DFT results

When neutral W on the Te site in a sheet of WSeTe (biaxial strain ε∥ = +1.2%, cell size 36 atoms) is calculated with DFT-PBEsol, the net spin magnetic moment per cell is 2 μB and the max. atomic spin moment ms is 0.858 μB.
When a (100)-oriented ordered NiGe0.5Si0.5 surface (#4) (9.3 Å thin film) is calculated with PW91 (remark: doubtful: it includes the strain energy of another functional's geometry), the surface formation energy is 0.6 J/m².
When a (100)-oriented orthorhombic iridium monosilicide surface (5.5 Å thin film) is calculated with rev-vdW-DF2, the workfunction is 5.4 eV. As measured, IrSi (Pnma) has a work function of 5.08 eV (photoemission in UHV).
We ran SevenNet-l3i5 (machine-learned potential) on ordered Sn0.25Ge0.25Si0.5O2 (#44) and found that its heat of formation is -2.0 eV/atom.
We ran rVV10 on a neutral Se vacancy (site 5 of 7) in W4SSe7 (Pm) (24-atom cell) and found that its calculated largest spacing between adjacent energy levels near the Fermi level is 0.479 eV and its calculated electronic gap between occupied and empty levels is 0.479 eV.
When a (100)-oriented Pd2CaSi2 surface (#139) (8.3 Å thin film) is calculated with DFT-PBEsol, the mean nearest-neighbor separation is 2.518 Å, the slab thickness between the outermost nuclei is 6.454 Å and the minimum nearest-neighbour distance is 2.369 Å.
When a sheet of Bi3SbS2Te4 (#8) (2-layer-thick film) is calculated with PBEsol+D3(BJ), the calculated smallest direct gap is 0.573 eV.
We ran DFT-HSE06 on CrVF6 (#148) and found that its magnetic moment per atom is 0.6 μB per atom.
We ran PBE+D3(BJ) on MoSTe (#164) (at a (0001) biaxial strain of -0.8%, indices referred to the ordered structure's axes) and found that its lattice parameter a is 3.292 Å and its c is 12.95 Å.
When a (010)-oriented ordered NbAs0.5P0.5 surface (#44) (8.5 Å thin film) is calculated with DFT-r2SCAN (remark: doubtful: it includes the strain energy of another functional's geometry), the surface formation energy is 2.7 J/m².
When O on the C site in W3Nb2C2N3 (#187) (1 in every 8 substituted) is calculated with DFT-PBE, the substitution energy is -0.9 eV.
We ran PET-MAD-S 1.6 (machine-learned potential) on a (010)-oriented ordered In0.75Ga0.25As0.5Sb0.5 surface (#8) (8.8 Å thin film) and found that its surface formation energy is 0.5 J/m².